Simulation summary

Within r2SCAN meta-GGA, IrSn [#198] is found to have a crystal density of 14.83 g/cm^3, a cohesion energy of 5.26 eV atom⁻¹ and a DOS(EF) of 0.16 per eV per atom.

Rb2ScInBr6 [#225] was studied in r2SCAN+rVV10, where its crystal density equals 3.67 g/cm^3, its energy relative to competing phases equals 68 meV atom⁻¹ and its cohesion energy equals 3.44 eV atom⁻¹.

Within r2SCAN+rVV10, tetragonal strontium nickel molybdate is found to have a maximum local magnetic moment of 1.65 Bohr magnetons, a Js of 0.00 T and a magnetic energy difference ΔE = E_other − EFM (lowest-energy other order) of -6 meV per magnetic atom. As measured, Sr2NiMoO6 (I4/m) has an ordered moment of 1.88 μB (for Ni, 20 K, neutron powder diffraction).

Within r2SCAN meta-GGA, TiCuAl [#74] is found to have a crystal density of 5.29 g/cm^3, an energy relative to competing phases of -19 meV atom⁻¹, a cohesion energy of 4.45 eV atom⁻¹ and a DOS(EF) of 0.46 per eV per atom.

Ba4In2Ti2O11 [#42] was studied in HSE06 hybrid DFT, where its volume per atom equals 15.1 A^3/atom.

RbGaSiO4 [P63] was studied in DFT (PBE), where its crystal density equals 3.65 g/cm^3, its energy relative to competing phases equals -61 meV atom⁻¹ and its cohesion energy equals 5.24 eV atom⁻¹.

Si5B2S [I-42m] was studied in DFT (PBE), where its ΔHf equals -0.02 eV atom⁻¹.

Within r2SCAN+U, Fe6O5Cl8 [#8] is found to have a maximum local magnetic moment of 3.89 Bohr magnetons, a Js of 0.00 T and a magnetic energy difference ΔE = E_other − EFM (lowest-energy other order) of -147.3 meV per magnetic atom.

Within r2SCAN+rVV10, TlCuHgTe2 [#62] is found to have a shear modulus of 9 GPa and an E of 24 GPa.

LiCd2InTe4 [#121] was studied in r2SCAN+rVV10, where its crystal density equals 5.30 g/cm^3, its energy relative to competing phases equals -1 meV atom⁻¹ and its cohesion energy equals 2.75 eV atom⁻¹.

Within r2SCAN+U, VTcCl6 [P31m] is found to have a maximum local magnetic moment of 2.14 Bohr magnetons, a Js of 0.00 T and a magnetic energy difference ΔE = E_other − EFM (lowest-energy other order) of -121 meV per magnetic atom.

Within r2SCAN+U, NiWF6 [#148] is found to have an E_AFM − EFM at the same geometry of -38.5 meV per magnetic atom, a shift in FM stabilisation energy relative to antiparallel order for each 1% of volume expansion of 1.13 meV per magnetic atom, an excess volume ΔV/V of the FM configuration over the antiparallel configuration of 1.13 %, a FM/AFM ratio of local magnetic moment magnitudes of 1.02, a proportion of the energy gain from antiparallel spin ordering removed by expanding the cell volume by 1% of 2.9 % and an E_↑↑ − E_↑↓ with the same cell and atomic positions for both spin configurations of 39 meV per magnetic atom.